According to PBE+D3(BJ), a freestanding sheet of GaS has a conduction band minimum below the vacuum level of 3.9 eV.
At the SCAN level, a sheet of WHfTe4 (+0.5% biaxial strain in its plane) shows a work function φ of 5.2 eV.
Experimentally, ZnO (P63mc) has a highest zone-centre phonon of 552 cm⁻¹ (the silent B1 mode, at 10 K, by inelastic neutron scattering, on a single crystal). At the PBE level, rocksalt ZnO ([110], [001] shear strain component = +1.5%) (remark: without LO-TO splitting) shows a highest phonon wavenumber at q = 0 (without LO–TO splitting) of 212 1/cm.
According to r2SCAN+rVV10, Nb3W3C2N4 in Cm, no. 8 has a DOS within ~0.4 eV of EF of 0.149 states/eV per atom.
According to PBEsol+D3, MgB2Cl8 in P-3m1 has an average electron effective mass of 0.69 mₑ.
At the MACE-MPA-0+D3(BJ) (machine-learned potential) level, MgZn4Te5 in R3m, no. 160 shows a heat of formation of -0.5 eV/atom.
According to PET-OMAD-S (machine-learned potential), GeBiTe2 in C2/m, no. 12 (remark: doubtful: it relaxed to a cell whose proportions differ from the given one's by over 8%) has an isotropic aggregate VS of 1.482 km/s and an elastic-constant Debye temperature TD of 161.3 K.
According to revPBE+D3(BJ), Na3As-type Li3P ((0001) biaxial strain, ε = +1%) (remark: without LO-TO splitting) has a highest phonon wavenumber at q = 0 (without LO–TO splitting) of 568 1/cm.
At the SevenNet-0 (machine-learned potential) level, BaPbZr2O6 in Pmm2 shows a V/N of 15 Å³ per atom.
At the PBEsol level, Pt8GeSi3 in Pm, no. 6 shows a calculated VBM–CBM gap of 0.0 eV.
At the PBE level, Cd4S3Se in C2/m, no. 12 ((001) biaxial strain, ε = -1%) shows a V/N of 21 Å³ per atom.
Experimentally, unstrained MnBi (low-temperature phase (LTP), P63/mmc) has an ordered moment of 3.8 μB (for Mn, low temperature, approximate, neutron scattering). At the LDA level, MnBi in P63/mmc, no. 194 ((0001) biaxial strain, ε = -1.2%) shows a DOS within ~0.2 eV of EF of 0.667 states/eV per atom, a mean Fermi speed of 4.345 10⁵ m/s, a spin polarization ratio near the Fermi energy of -16.96 % and a largest on-site spin moment of 3.222 μ_B.
According to HSE06@PBE, Al4SeS3 in P3m1, no. 156 (fixed Ga4SeS3 cell) has a calculated smallest valence-to-conduction band gap at the same k-point of 3.048 eV.
According to PBEsol, HfNbO4 in I-4m2, no. 119 has a lowest optical phonon frequency at Γ (imaginary shown as negative) of 121.6 1/cm.
According to WC, hcp Ru in P63/mmc (+2.25% biaxial strain in the (0001) plane, other dimensions held) has a DOS within ~0.2 eV of EF of 0.833 states/eV per atom and a mean Fermi speed of 6.478 10⁵ m/s.
According to PBE, NaNbN2 in R-3m, no. 166 (+1% [1-100] uniaxial strain) has a calculated VBM–CBM gap of 1.0 eV.